Sc6S2Se2Te5 (C2/m, #12) by rVV10 → bulk modulus B_0 31 GPa
Sc3O4Br (P4/mmm) by LDA (VWN) → computed smallest direct gap 1.697 eV
Sr4PtPd (C2/m, #12), constrained to the Ba4PtPd lattice by HISS → computed band gap E_g 0.0 eV
PtAg5 (Cmmm) by r2SCAN meta-GGA → cell length a 4.101 angstrom, b-axis lattice constant 12.12 angstrom, cell length c 4.064 angstrom, crystal density 12.07 g/cc, average distance from each atom to its closest neighbor 2.852 angstrom
CuPtF6 (R-3, #148), ε_[0001] = +1%, uniaxial by HSE06 hybrid DFT → max. atomic spin moment m_s 0.873 μ_B
Ti3NbN4 (Pm-3m, #221) by DFT-LDA → computed band gap E_g 0.0 eV
LuCuO2 (P63/mmc, #194) by DD-RSH-CAM → computed band gap E_g 4.9 eV
Zn2P (Fm-3m, #225) by r2SCAN+rVV10 → electronic DOS in a window of about ±0.2 eV centered on the Fermi energy 0.519 states/eV per atom, mean Fermi velocity ⟨v_F⟩ 7.670 10⁵ m/s, orientationally averaged unscreened plasma frequency 7.398 eV, product of resistivity and electron mean free path, averaged over directions 7.671 10⁻¹⁶ Ω m²
Sc2CrAuC (P4/mmm, #123), pressurized to 4 GPa by BLYP → magnetic moment per atom 0.4 μB/atom
SrSnSSe (P4/mmm, #123) by PET-OMat-S (machine-learned potential) → heat of formation -1.2 eV per atom
CsYCdSe3 (Cmcm, #63) by PET-OMAD-S (machine-learned potential) → V/N 31 Å³/atom; vs expt.: volume = 30.91 Å³/atom (153 K, diffraction)
Sr4SSe3 (Pmmm, #47) by r2SCANh+SOC → computed band gap E_g 3.1 eV
Nb3Mo5 (Cmmm) by r2SCAN meta-GGA → heat of formation -0.1 eV per atom
CuIn3Sb2S2 (P-4m2) by r2SCAN meta-GGA (remark: doubtful) → softest optical mode frequency at q = 0 (negative if unstable) 31.75 1/cm
Cd6ZnSe7 (R3m, #160) by GGA-PBEsol → Debye temperature from elastic constants 190.1 K
NbMo2CN2 (Amm2, #38) by r2SCAN meta-GGA → heat of formation -0.7 eV per atom
ZnIn2 (I4/mcm, #140) by HSE06 hybrid DFT → computed band gap E_g 0.0 eV
Cs2Rb2BeAsP (R3m, #160), (0001) biaxial strain, ε = +2.25% by GGA-PBEsol → V/N 40 Å³/atom
SrPdGe3 (I4mm, #107), pressurized to 5 GPa by HSE06 hybrid DFT → V/N 20 Å³/atom
AlSiP (P3m1, #156), (0001) biaxial strain, ε = -3% by HSE06 hybrid DFT → computed band gap E_g 1.3 eV
LaAsO3 (R3m, #160) by DFT-LDA → G_VRH 12.18 GPa, E_VRH 33.69 GPa, C11 141.4 GPa, C12 110.6 GPa, C13 40.35 GPa
rhombohedral Al4C3, uniaxial strain ∥ [11-20]: +3%, transverse dimensions constant by r2SCAN meta-GGA → average distance from each atom to its closest neighbor 1.969 angstrom, smallest first-neighbour distance of aluminum 1.919 angstrom, longest center-to-vertex distance in the Al coordination polyhedron 2.212 angstrom
Sc2Ag3 (I4/mmm, #139), pressurized to 7.5 GPa by r2SCAN meta-GGA → V/N 18 Å³/atom
AuFeI4 (I-4), on the lattice of AgFeI4 by HSE06 hybrid DFT → magnetic moment per atom 0.8 μB/atom